CsRbCa₂Sb₂ (space group P4mm) by HSE06 => computed energy band gap 2.1 eV
PtRh₅ (space group P-62m) by optB88-vdW (remark: doubtful: it includes the strain energy of another functional's geometry) => formation enthalpy 0.1 eV/atom
MnPt (space group Pmma) by r²SCAN-L (remark: not the ground state) => net magnetization 2.2 μB per atom
CGe₂Si₅ (space group P3m1), +2.25% shear strain between [11-20] and [1-100] by GFN1-xTB (tight binding) (remark: without LO-TO splitting) => maximum zone-center phonon frequency (no LO-TO splitting) 507 cm^-1
CdZn₂In₂O₆ (space group R3m), +3% biaxial strain in the (11-20) plane, other dimensions held by HSE06 => computed direct gap E_g,dir 1.825 eV, mean in-plane stress (negative in compression) 8.098 GPa
Hf₄ZnGa (space group I422) by PET-MAD-S 1.6 (machine-learned potential) => volume 19 Å^3/atom
ScHfSnN (space group P6₃mc) by optB88-vdW (remark: doubtful: it includes the strain energy of another functional's geometry) => formation enthalpy -1.3 eV/atom
NaAlSeS (space group C2) by LDA (remark: doubtful: it relaxed to a cell whose proportions differ from the given one's by over 8%) => polycrystalline longitudinal sound velocity 3.856 km s⁻¹, shear sound speed (polycrystalline) 2.176 km s⁻¹, θ_D from elastic constants 259.6 K
GaBNP (space group P3m1), -3% biaxial strain in the (10-10) plane by PBEsol on HSE06 bands with spin–orbit coupling => direction-averaged μ_e at 300 K 964.9 cm2/V·s, electron mobility μ_n (avg. in strained plane, T = 300 K) 981.5 cm2/V·s, mobility of electrons along the normal to the strained plane at T = 300 K 931.5 cm2/V·s, directionally averaged hole mobility at 300 K 309.4 cm2/V·s, 300 K average hole mobility in the plane of the applied strain 349.6 cm2/V·s, out-of-plane hole mobility at 300 K (normal to the strain plane) 229.0 cm2/V·s
In5NP3As (space group Imm2) by GFN1-xTB (tight binding) => θ_D from elastic constants 233.6 K
Al₂AsSb (space group P3m1) by PBEsol+D3 (remark: doubtful: it includes the strain energy of another functional's geometry) => formation enthalpy -0.2 eV/atom
wurtzite boron arsenide (space group P6₃mc) by LDA => volume 13 Å^3/atom [expt.: BAs (F-43m): volume = 13.63 Å³/atom (diffraction)]
K₂MnCl₄Br₂ (space group I4/mmm), -1.2% biaxial strain in the (001) plane by PBEsol => volume 26 Å^3/atom
Sn2GeSi5 (space group P-42m), +3% uniaxial strain along [110] by PET-MAD-S 1.6 (machine-learned potential) => volume 24 Å^3/atom
BeAg₂TiS₄ (space group I-42m), -3% uniaxial strain along [100] by PET-OMat-S (machine-learned potential) => strain-induced change in total energy 2.105 meV atom⁻¹, applied uniaxial stress (σ > 0 for tension) -1.094 GPa
CsAgBr₂ (space group R-3m) by r²SCAN => static dielectric constant ε_0 9